Simulation summary

| compound | space group | case | method | remark | result | lab value |
|---|---|---|---|---|---|---|
| PtNiGeSi | P21/m | (010) surface, thickness t = 5.3 Å | r2SCAN | - | work function 4.79 eV | - |
| zinc-blende indium arsenide | - | germanium incorporated on the arsenic sublattice (GeAs), 1 out of 16 | PBE | - | calculated gap between filled and empty levels 0.000 eV | - |
| cubic zinc selenide | - | (110) surface, thickness t = 12.0 Å | PBEsol | - | electron affinity 3.95 eV | electron affinity 4.12 eV ((110) face, photoemission ionisation energy minus band gap) |
| barium titanate | Cmm2 | nitrogen incorporated on the oxygen sublattice (NO) (6-fold site), +2.4% biaxial strain in the (110) plane, 1/18 doping | PBE | - | lattice constant a 5.581 Å; lattice constant b 5.771 Å; lattice constant c 4.304 Å; mean distance from the doped site to its 2 nearest neighbours 2.043 Å; change in volume per atom 0.120 % | - |
| alpha-diplatinum silicide | - | - | PET-OMAD-S (machine-learned potential) | doubtful | volume 15.2 Å³/atom | volume 15.49 Å³/atom (diffraction) |
| GeSiO4 | P21 | (001) surface, thickness t = 21.1 Å | PBEsol | - | ionization potential 8.08 eV | - |
| In3Al2As5 | Imm2 | - | PBEsol | - | longitudinal speed of sound in a polycrystal 4.567 km/s; transverse speed of sound in a polycrystal 2.510 km/s; elastic Debye temperature 281.7 K | - |
| WTeSe | Pm | free-standing 2D crystal, 3 layers thick | PBE | doubtful | density of states within about 0.2 eV of the Fermi level 0.173 states/eV per atom | - |
| SnPbSTe | Cm | - | HSE06 | - | calculated band gap 0.66 eV | - |
| Sr2Co2O5 | P4/mmm | neutral strontium-site vacancy (VSr), 36 atoms per supercell | PBE | - | mean outward shift of the defect site's first shell of neighbours 0.056 Å; largest shift of a host atom 0.150 Å | - |
| Hg2Zn2S3Se | P3m1 | neutral sulfur-site vacancy (VS) (next to 1 Hg and 3 Zn), 32-atom cell, μi = μi(pure element) | MACE-MPA-0 (machine-learned potential) | - | formation energy 2.01 eV | - |
| LaYH6O6 | P-6 | neutral lithium interstitial (Li(i)), 28-atom cell, μi = μi(pure element) | PBE | doubtful: it includes the strain energy of another functional's geometry | formation energy 0.72 eV | - |